Calculations on monoclinic barium zinc vanadium oxide Ba2ZnV2O8 in P21/c (based on the r2SCAN crystal structure) with mTASK yield a calculated E_g of 4.48 eV.
Calculations on A15 Ti3Ir in Pm-3n with HSE06+D3 yield a unit-cell parameter a of 4.906 Å. As measured, it has a = 5.009 Å (A15).
With optB86b-vdW, we obtain for zinc-blende GaAs a V/N of 23.2 Å³ per atom. Measurements on it find a volume of 22.59 Å³/atom (diffraction).
With r2SCANh, we obtain for kamiokite (Fe2Mo3O8) (r2SCAN+U relaxed structure) a calculated smallest direct band-gap energy E_g,dir of 1.31 eV. Measurements on Fe2Mo3O8 (P63mc) find a band gap of 1.08 eV (300 K, ellipsometry).
Calculations on C in Fd-3m (on the r2SCAN structure) with r2SCAN0 yield a calculated smallest direct band-gap energy E_g,dir of 7.85 eV. Experimentally, it has a smallest direct gap of 7.3 eV (diamond, 298 K).
Calculations on CuAl2O4 spinel with revTPSS yield an enthalpy of formation of -2.28 eV per atom. Experimentally, CuAl2O4 (Fd-3m) has a formation enthalpy of -1823 kJ/mol (298 K).
Calculations on alpha-LiZnPO4 with r2SCAN+rVV10 yield an enthalpy of formation of -2.36 eV per atom.
Calculations on KH in Fm-3m with r2SCAN+D4 yield a unit-cell parameter a of 5.628 Å. Experiment gives it a = 5.7 Å (B1).
Calculations on TlAsS2 in P21/c (on the r2SCAN+rVV10 structure) with DD-RSH-CAM with spin-orbit coupling yield a calculated E_g of 2.28 eV. When it is measured, the band gap is 1.8 eV (lorandite).
Calculations on YAu2 in I4/mmm with MS2 yield a V/N of 20.4 Å³ per atom.
With mBJ, we obtain for orthorhombic Ba3Dy2P4S16 in Pbcn (based on the r2SCAN crystal structure) (remark: 4f levels left out) a calculated smallest direct band-gap energy E_g,dir of 3.12 eV.
Calculations on monoclinic sodium cobalt oxide Na7Co2O6 in C2/c with vdW-DF3-opt2 yield a unit-cell parameter a of 14.673 Å, a b of 5.709 Å, a c of 10.498 Å and a β of 105.47 °.
With hybrid DFT (HSE06), we obtain for LiYF4 in I41/a (remark: the highest polar mode's) a zone-centre transverse optical phonon frequency of 425 1/cm.
Calculations on chalcopyrite CuGaS2 with DFT (PBEsol) (remark: the highest polar mode's) yield a zone-centre transverse optical phonon frequency of 356 1/cm.
With r2SCAN0, we obtain for hexagonal Nd3Ga3Ge2O10S3 in P-62c (remark: 4f levels left out) a calculated E_g of 5.76 eV.
Calculations on zircon-type CeVO4 with DFT (PBE) yield a unit-cell parameter a of 7.379 Å and a c of 6.470 Å. Experiment gives it a = 7.354, c = 6.488 Å (wakefieldite, zircon type, natural mineral with small Pb content).
Calculations on monoclinic NdPO4 in P21/c with DFT (PBEsol) yield an enthalpy of formation of -3.06 eV per atom. When it is measured, the formation enthalpy is -1965 kJ/mol (monazite, powder, 298.15 K, high temperature drop solution calorimetry).
With PBE+D3, we obtain for tetragonal La4InSbS9 in P41212 an enthalpy of formation of -1.70 eV per atom.
With r2SCANh, we obtain for CsCl-type YRh a unit-cell parameter a of 3.413 Å. Experiment gives it a = 3.41 Å (CsCl type, 298 K).
Calculations on xenotime HoPO4 with HSEsol yield an elastic stiffness coefficient c33 of 408 GPa, an elastic stiffness coefficient c44 of 82.6 GPa and an elastic stiffness coefficient c66 of 19.7 GPa.
With MS2, we obtain for hexagonal intermetallic Sc5Pb3 in P63/mcm a magnetization M of 0.00 μB/atom.
With hybrid DFT (HSE06), we obtain for chalcopyrite AgGaSe2 an enthalpy of formation of -0.58 eV per atom. Experiment gives it a formation enthalpy of -239.4 kJ/mol (298 K, EMF).
Calculations on AgBiP2Se6 in R-3 with OFR2 yield a unit-cell parameter a of 6.632 Å and a c of 40.251 Å. Measurements on it find a = 6.652, c = 39.615 Å (293 K, diffraction).
Calculations on tetragonal cesium silver telluride CsAg5Te3 in P42/mnm with PBE0 yield a V/N of 28.5 Å³ per atom. Experimentally, it has a volume of 27.51 Å³/atom (diffraction).